Simulation summary

Formula  Symmetry  System  experimental value  Functional  Remark  Result
MnFePtPd9  P3m1, trigonal  -  -  PBEsol  doubtful: it includes the strain energy of another functional's geometry  enthalpy of formation -0.10 eV/atom
Hf5CN4  R-3m, rhombohedral  -1.5% biaxial strain in the (0001) plane  -  LDA  -  (0001) out-of-plane strain 1.267 %
ordered Hf0.5Zr0.25Ti0.25O2  P-42m, tetragonal  -0.75% uniaxial strain along [100]  -  PBEsol  doubtful  electron effective mass 1.98 mₑ
TiNb2CN2  I4mm  +6.75% shear strain between [001] and [100]  -  TPSS  -  density of states N(E) averaged over approximately EF ± 0.2 eV 0.412 states/eV per atom
Y3Si6N11  P4bm, tetragonal  at 12 GPa  -  r2SCAN  -  unit-cell edge length a 9.669 Å; c-axis length 4.721 Å; density 4.434 g/cc; average nearest-neighbor distance 1.790 Å; minimum first-shell distance around Y 2.334 Å; longest center-to-vertex distance in the Y coordination polyhedron 2.474 Å
Hf3ZrO8  P1  -  -  r2SCAN  -  direction-averaged hole mass mh (harmonic mean) 2.519 mₑ
Cu2Se  Pn-3m, cubic  at 3 GPa  Cu2Se (F-43m) at ambient pressure: volume = 16.60 Å³/atom (diffraction)  PBEsol  -  volume per atom 21.8 Å^3/atom
rocksalt ScS  Fm-3m, cubic  +2% biaxial strain in the (001) plane  unstrained ScS (Fm-3m): volume = 17.23 Å³/atom (diffraction)  SCAN  -  volume per atom 18.3 Å^3/atom
TiTaRuAl  P4mm  -  -  PET-OMat-S (machine-learned potential)  -  G_Hill 64.62 GPa; E_Hill 170.2 GPa; elastic constant C11 298.3 GPa; elastic constant C12 82.40 GPa; elastic constant C13 129.5 GPa; elastic constant C33 159.5 GPa
NbTi2VS8  P2/m, monoclinic  -  -  PBE  -  density of states N(E) averaged over approximately EF ± 0.4 eV 0.456 states/eV per atom; spin polarization near EF 33.48 %; largest atomic spin magnetic moment 1.061 μ_B
CdSn5O6  Cm, monoclinic  at 10 GPa  -  PBE+D3(BJ)  -  volume per atom 14.7 Å^3/atom
gamma-CuBr  F-43m  -  electron mass = 0.25 m_e (cubic (Td), single crystal)  PBE  -  electron effective mass 0.13 mₑ
PbSiP2  P3m1, trigonal  -  -  PBE+D3  doubtful: the gap is so narrow that the bands may be inverted  direction-averaged hole mass mh (harmonic mean) 0.449 mₑ
CoPt2Ni  Cmmm, orthorhombic  -  -  PET-OMat-S (machine-learned potential)  not the ground state  volume per atom 13.4 Å^3/atom
AgCu2Al  Imm2  -0.8% uniaxial strain along [001]  -  PBEsol  -  longest center-to-vertex distance in the Ag coordination polyhedron 2.811 Å; mean lateral strain ε_lat 0.323 %
PbGe  P-3m1, trigonal  -  -  SCAN  -  enthalpy of formation 0.20 eV/atom
B3NP2  P3m1, trigonal  -  -  HSE06@PBE  -  calculated band-gap energy 1.29 eV
Na3MnP2  Ibam, orthorhombic  -  -  PBE  -  volume per atom 21.7 Å^3/atom
CdMnS2  C2/m, monoclinic  +1% biaxial strain in the (001) plane  -  PBE  -  unit-cell edge length a 6.591 Å; b lattice parameter 3.788 Å; c-axis length 6.227 Å; density 4.944 g/cc; average nearest-neighbor distance 2.648 Å; minimum first-shell distance around Cd 2.759 Å
ordered GaP0.5As0.5  P3m1, trigonal  at 3 GPa  -  PBE  -  lowest optical-branch frequency at the BZ center (negative for an imaginary mode) 60.82 1/cm
TaWTi2Si4  Pmm2  +2% biaxial strain in the (100) plane  -  PBEsol  -  unit-cell edge length a 2.923 Å; b lattice parameter 8.221 Å; c-axis length 4.997 Å; density 7.922 g/cc; average nearest-neighbor distance 2.633 Å; minimum first-shell distance around Ti 2.629 Å
RuSn2  P42/mnm, tetragonal  -  -  PBE  -  lowest optical-branch frequency at the BZ center (negative for an imaginary mode) 43.15 1/cm
FeCo2NiB4  Pm, monoclinic  -  -  revPBE  -  calculated band-gap energy 0.00 eV
GeSb2Se4  -  two-dimensional crystal  -  LDA  doubtful  ionisation energy 4.90 eV